Calculated properties

| formula | space group | case | experiment | method | result |
|---|---|---|---|---|---|
| wurtz-stannite MgCu$_{2}$SiSe$_{4}$ | - | +4.5% (010) biaxial strain | MgCu2SiSe4 (Pmn21): a = 7.953, b = 6.797, c = 6.507 Å (293 K, diffraction, on the paper's own axes); unstrained MgCu2SiSe4 (orthorhombic, Pmn21): density = 4.676 g/cm³ (single crystal, calculated from X-ray cell) | DFT-r2SCAN | unit cell dimension a 8.307 Å; lattice parameter b 6.529 Å; lattice parameter c 6.807 Å; theoretical density 4.457 g cm⁻³; mean distance to the closest neighbouring atom 2.387 Å; shortest Si–neighbor distance in the first coordination shell 2.295 Å |
| TaAuGa$_{2}$ | P4/mmm | - | - | AM05 | computed band gap E$_{g}$ 0.0 eV |